With DFT (PBEsol), we obtain for CrCuSeTe (P3m1) a lattice constant a of 3.879 Å, a lattice constant c of 5.737 Å, a density of 7.154 g/cm³, a mean distance to the nearest neighbour of 2.631 Å, a shortest distance from Te to its first shell of neighbours of 2.704 Å and a longest distance from Te to its first shell of neighbours of 2.706 Å. With PBE+U, we obtain for TlCrSe2O8 (#12) a lattice constant a of 8.534 Å, a lattice constant b of 5.482 Å, a lattice constant c of 8.464 Å and a β of the conventional cell of 94.80 °. Calculations on baddeleyite-type TiO2 (#14) (+0.8% biaxial strain in the (001) plane) with DFT (PBEsol) yield a lattice constant a of 4.822 Å, a lattice constant b of 4.905 Å, a lattice constant c of 4.981 Å, a density of 4.579 g/cm³, a mean distance to the nearest neighbour of 1.924 Å and a shortest distance from O to its first shell of neighbours of 1.882 Å. In experiments on unstrained TiO2 (akaogiite, P21/c), the density is 4.72 g/cm³. With DFT (PBE), we obtain for Ni3Cu5 (#10) (+0.75% biaxial strain in the (010) plane) a lattice constant a of 4.425 Å, a lattice constant b of 2.513 Å, a lattice constant c of 8.469 Å, a density of 8.841 g/cm³, a mean distance to the nearest neighbour of 2.513 Å and a shortest distance from Ni to its first shell of neighbours of 2.513 Å. With DFT (PBEsol), we obtain for Sr2Hg4TlIn (#166) (-3.6% uniaxial strain along [0001]) a lattice constant a of 5.348 Å, a lattice constant c of 25.02 Å, a density of 10.42 g/cm³, a mean distance to the nearest neighbour of 3.099 Å, a shortest distance from Hg to its first shell of neighbours of 3.043 Å and a longest distance from Hg to its first shell of neighbours of 3.730 Å. With r²SCAN+D3(BJ), we obtain for monoclinic Se (#14) (-0.5% biaxial strain in the (001) plane) a lattice constant a of 9.242 Å, a lattice constant b of 8.083 Å, a lattice constant c of 12.97 Å, a density of 4.334 g/cm³, a mean distance to the nearest neighbour of 2.338 Å and a shortest distance from Se to its first shell of neighbours of 2.335 Å. Experiment gives Se (P21/c) a = 9.31, b = 8.07, c = 12.85 Å (X-ray diffraction, on the paper's own axes). Experiment gives unstrained Se (β, P21/c) a density of 4.8 g/cm³. With DFT (PBE), we obtain for ordered In0.6Al0.4As (#8) (+3% biaxial strain in the (100) plane) a lattice constant a of 14.04 Å, a lattice constant b of 4.369 Å, a lattice constant c of 10.70 Å, a density of 4.575 g/cm³, a mean distance to the nearest neighbour of 2.581 Å and a shortest distance from As to its first shell of neighbours of 2.508 Å. Calculations on Ca4GeBr4 (#215) with DFT (PBEsol) yield a lattice constant a of 6.776 Å, a density of 2.949 g/cm³ and a mean distance to the nearest neighbour of 2.912 Å. Calculations on ordered PbZr0.5Ti0.5O3 (#87) with DFT (PBEsol) yield a lattice constant a of 5.655 Å, a lattice constant c of 8.118 Å, a density of 8.309 g/cm³ and a mean distance to the nearest neighbour of 2.111 Å. Calculations on Cd4S2SeTe (Cm) with DFT (PBEsol) yield a lattice constant a of 15.82 Å, a lattice constant b of 4.294 Å, a lattice constant c of 7.405 Å, a density of 5.373 g/cm³, a mean distance to the nearest neighbour of 2.584 Å and a β of the conventional cell of 117.7 °. With DFT (PBE), we obtain for CoCrO4 (#63) (+2.4% biaxial strain in the (010) plane) (remark: doubtful) a lattice constant a of 5.696 Å, a lattice constant b of 7.762 Å, a lattice constant c of 6.288 Å, a density of 4.180 g/cm³, a mean distance to the nearest neighbour of 1.725 Å and a shortest distance from Cr to its first shell of neighbours of 1.647 Å. In the lab, CoCrO4 (Cmcm) shows a = 5.524, b = 8.308, c = 6.234 Å (diffraction, on the paper's own axes). In the lab, unstrained CoCrO4 (phase not stated) shows a density of 4 g/cm³ (298 K). With DFT (PBE), we obtain for TaWCSi (#160) (-2% biaxial strain in the (0001) plane) a lattice constant a of 3.044 Å, a lattice constant c of 20.11 Å, a density of 12.50 g/cm³, a mean distance to the nearest neighbour of 2.279 Å, a shortest distance from C to its first shell of neighbours of 2.104 Å and a longest distance from C to its first shell of neighbours of 2.171 Å. Calculations on Ti2CoNi3Si6 (#38) (+2% uniaxial strain along [001]) with DFT (PBEsol) yield a lattice constant a of 3.823 Å, a lattice constant b of 10.91 Å, a lattice constant c of 7.853 Å, a density of 5.059 g/cm³, a mean distance to the nearest neighbour of 2.342 Å and a shortest distance from Ni to its first shell of neighbours of 2.338 Å. Calculations on ordered Mg0.5Zn0.5O (#156) (-3% uniaxial strain along [11-20]) with DFT (PBEsol) yield a lattice constant a of 3.272 Å, a lattice constant c of 5.179 Å, a density of 4.300 g/cm³, a mean distance to the nearest neighbour of 1.966 Å, a shortest distance from Zn to its first shell of neighbours of 1.976 Å and a longest distance from Zn to its first shell of neighbours of 1.978 Å. With DFT (PBE), we obtain for La2WSe6 (#148) (at 1.5 GPa) a lattice constant a of 7.124 Å, a lattice constant c of 15.21 Å, a density of 6.972 g/cm³, a mean distance to the nearest neighbour of 2.625 Å and a mean distance from the Se site to its first shell of neighbours of 2.522 Å. With DFT (PBE), we obtain for Ba2SrTi3O9 (P4mm) (-2.4% biaxial strain in the (001) plane) a lattice constant a of 3.877 Å, a lattice constant c of 13.05 Å, a density of 5.499 g/cm³, a mean distance to the nearest neighbour of 2.051 Å, a shortest distance from Sr to its first shell of neighbours of 2.629 Å and a longest distance from Sr to its first shell of neighbours of 3.063 Å.